{"compound": "CdAlAsO", "space_group": "#29", "method": "MACE-MPA-0+D3(BJ) (machine-learned potential)", "bulk modulus [GPa]": 82}
{"compound": "VTa2B2", "space_group": "P4/mbm", "method": "PET-OMAD-S (machine-learned potential)", "bulk modulus [GPa]": 251}
{"compound": "Ag2InBS4", "space_group": "I-4", "method": "DFT-PBEsol", "bulk modulus [GPa]": 79}
{"compound": "TaB2", "space_group": "#194", "method": "HISS", "bulk modulus [GPa]": 315, "lab value": "TaB2 (AlB2-type hexagonal, P6/mmm): bulk modulus 336.3 GPa (powder, equation of state from high-pressure X-ray diffraction)"}
{"compound": "PtAl5", "space_group": "P-3m1", "method": "DFT-HSE06", "bulk modulus [GPa]": 103}
{"compound": "CsVOBrCl3", "space_group": "P1", "method": "DFT-PBEsol", "bulk modulus [GPa]": 8}
{"compound": "Mg2InN", "space_group": "#194", "method": "DFT-PBEsol", "bulk modulus [GPa]": 64}
{"compound": "MoSi2C3", "space_group": "#119", "method": "DFT-r2SCAN", "bulk modulus [GPa]": 221}
{"compound": "Zr2AuP", "space_group": "Amm2", "method": "PET-OMat-S (machine-learned potential)", "bulk modulus [GPa]": 139}
{"compound": "VInSbF6", "space_group": "#143", "method": "rVV10", "bulk modulus [GPa]": 23}
{"compound": "Ir2B3", "space_group": "#194", "method": "DFT-HSE06", "bulk modulus [GPa]": 316}
{"compound": "B2 ScPt", "method": "DFT-r2SCAN", "bulk modulus [GPa]": 151}
{"compound": "Hf3Mo", "space_group": "#71", "method": "DFT-HSE06", "bulk modulus [GPa]": 127}
{"compound": "SrPdTe", "space_group": "P-6m2", "method": "rev-vdW-DF2", "bulk modulus [GPa]": 57}
{"compound": "Ta3NbW2Zn2", "space_group": "I4mm", "method": "DFT-PBEsol", "bulk modulus [GPa]": 208}
{"compound": "CrP2", "space_group": "#194", "method": "optB88-vdW+U", "bulk modulus [GPa]": 131}
{"compound": "TiZrGe2As2", "space_group": "#99", "method": "MACE-MPA-0 (machine-learned potential)", "bulk modulus [GPa]": 120}
{"compound": "Na2HfZr3N6", "space_group": "#8", "method": "MACE-MPA-0 (machine-learned potential)", "bulk modulus [GPa]": 122}
{"compound": "Mn2Co4In3Ga3", "space_group": "I4/mmm", "method": "DFT-PBEsol", "bulk modulus [GPa]": 138}
{"compound": "Ta4TiVN6", "space_group": "P-6", "method": "MACE-MPA-0 (machine-learned potential)", "bulk modulus [GPa]": 280}
{"compound": "PbCdSSe", "space_group": "P3m1", "method": "DFT-PBEsol", "bulk modulus [GPa]": 49}
{"compound": "HfTiCN", "space_group": "#10", "method": "PET-OMat-S (machine-learned potential)", "bulk modulus [GPa]": 248}
{"compound": "Cu2MnSiSe4", "space_group": "I-42m", "method": "LC-ωPBE", "bulk modulus [GPa]": 74}
{"compound": "AgAlSe2O8", "space_group": "C2/m", "method": "DFT-PBEsol", "bulk modulus [GPa]": 43}
{"compound": "NbTi2InB", "space_group": "P4/mmm", "method": "DFT-PBEsol", "bulk modulus [GPa]": 148}
{"compound": "YIn2GaO6", "space_group": "#187", "method": "DFT-PBEsol", "bulk modulus [GPa]": 156}
{"compound": "Sn2Zn4SeTe5", "space_group": "#156", "method": "DFT-PBEsol", "bulk modulus [GPa]": 58}
{"compound": "RbY2CsS4", "space_group": "#187", "method": "PET-OMAD-S (machine-learned potential)", "bulk modulus [GPa]": 44}
{"compound": "SnGe2Si3N8", "space_group": "#166", "method": "DFT (LDA)", "bulk modulus [GPa]": 253}
{"compound": "Zr2MoAu", "space_group": "#123", "method": "PET-MAD-S 1.6 (machine-learned potential)", "bulk modulus [GPa]": 119}
{"compound": "BaIr2BAs", "space_group": "I4mm", "method": "DFT-PBEsol", "bulk modulus [GPa]": 102}
{"compound": "ScGaAl2N4", "space_group": "#111", "method": "DFT-PBEsol", "bulk modulus [GPa]": 180}